Compound  Symmetry  System  Functional  Remark  Result  experiment
Tl3BiTe4  I4/mmm, #139  -  PBEsol  doubtful: the average over energy may be far from the value at the Fermi level itself, and can even change the other way  density of states N(E) averaged over approximately EF ± 0.2 eV 0.511 states/eV per atom  -
ScOI (scandium oxyiodide)  C2/m, #12  -2% equibiaxial strain in (100)  HSE06+D3  -  a-axis lattice constant 19.92 angstrom; unit cell dimension b 3.775 angstrom; length of lattice vector c 7.053 angstrom; density ρ 4.715 g/cc; mean nearest-neighbour distance 2.389 angstrom; shortest I–X distance (X in the first shell) 2.882 angstrom  ScOI (C2/m): a = 19.333, b = 3.861, c = 7.224 Å (on the paper's own axes)
Y2Ni3ZnGe4  P-4m2, #115  at 8 GPa  MACE-MPA-0 (machine-learned potential)  -  atomic volume 15.7 Å^3/atom  -
Mo4S3SeTe4  P3m1, #156  -1.5% equibiaxial strain in (0001)  rev-vdW-DF2  -  a-axis lattice constant 3.308 angstrom; length of lattice vector c 26.76 angstrom; density ρ 6.999 g/cc; mean nearest-neighbour distance 2.579 angstrom; shortest Mo–X distance (X in the first shell) 2.435 angstrom; largest Mo–ligand distance in the first coordination shell 2.702 angstrom  -
C6H3F3  C2/c, #15  at 2 GPa  HSE06+D3  -  largest H–ligand distance in the first coordination shell 1.078 angstrom; relative volume change -12.27 %  -
NbPt2Al  Fm-3m, #225  -  BLYP  -  formation enthalpy -0.67 eV per atom  -
Sc4RuPd2Zn  R-3m  -  HSE06  -  density of states N(E) averaged over approximately EF ± 0.2 eV 0.437 states/eV per atom; arithmetic mean of the Voigt and Reuss shear moduli 50.57 GPa; aggregate Young's modulus Y (VRH) 131.7 GPa; elastic stiffness c11 179.2 GPa; elastic stiffness c12 84.06 GPa; elastic stiffness c13 75.65 GPa  -
LiVPtCd  F-43m, #216  -  PET-OMat-S+D3(BJ) (machine-learned potential)  -  arithmetic mean of the Voigt and Reuss shear moduli 40.05 GPa; aggregate Young's modulus Y (VRH) 110.8 GPa; elastic stiffness c11 188.9 GPa; elastic stiffness c12 143.4 GPa; elastic stiffness c44 58.52 GPa; isotropic Poisson ratio (VRH) 0.384  -